DFT results

Crystal	Space group	Case	expt.	Theory	Cell volume per atom [Å³ per atom]
orthorhombic Cr2B	-	ε_biax = +1.2% in the (001) plane	unstrained Cr2B (I4/mcm): volume = 9.67 Å³/atom (diffraction)	SevenNet-l3i5 (machine-learned potential)	9.6
Ni2PdSn2	P3m1, No. 156	ε_biax = +1.5% in the (0001) plane	-	r2SCAN	16.7